Computed values

Task: estimate the HSE06@PBE result for a sheet of ordered Cd0.5Zn0.5Cl2 in C2/m, #12 (N = 2 layers).
Answer: calculated minimum direct band gap 5.249 eV

Q: What does HSE06 give for ordered PbS0.5Se0.5 in R-3m, #166?
A: The calculated minimum direct band gap is 0.953 eV.
Experimentally, PbS0.5Se0.5 (alloy, Fm-3m) has a band gap of 0.33 eV (300 K).

Q: What does HSE06 give for a (001)-oriented surface of rock salt cadmium sulfide (t_film = 13.6 Å)?
A: The calculated minimum direct band gap is 2.429 eV.
When bulk CdS (P63mc) is measured, the band gap is 2.4 eV (bulk).

Q: What does LDA give for a (11-20)-oriented surface of Al2CS in P3m1, #156 (t_film = 5.2 Å)?
A: The calculated minimum direct band gap is 0.778 eV.

Q: What does HSE03 give for a (110)-oriented surface of chalcopyrite copper gallium telluride in I-42d, #122 (t_film = 4.2 Å)?
A: The calculated minimum direct band gap is 2.067 eV.
As measured, bulk CuGaTe2 (chalcopyrite, I-42d) has a band gap of 1.24 eV (direct).

Task: estimate the optB86b-vdW result for a sheet of Sn2PtS3Se3 in Cm, #8 (layer count 1).
Answer: calculated minimum direct band gap 1.236 eV

Task: estimate the PBE0@PBE result for the (110) surface of ZnO in F-43m (8.2 Å film).
Answer: calculated minimum direct band gap 3.550 eV
Experiment gives bulk ZnO (zinc blende, F-43m) a band gap of 3.27 eV.

Task: estimate the PBE result for a sheet of ordered Sn0.5Ge0.5Se in Pmc21, #26 (layer count 1).
Answer: calculated minimum direct band gap 1.192 eV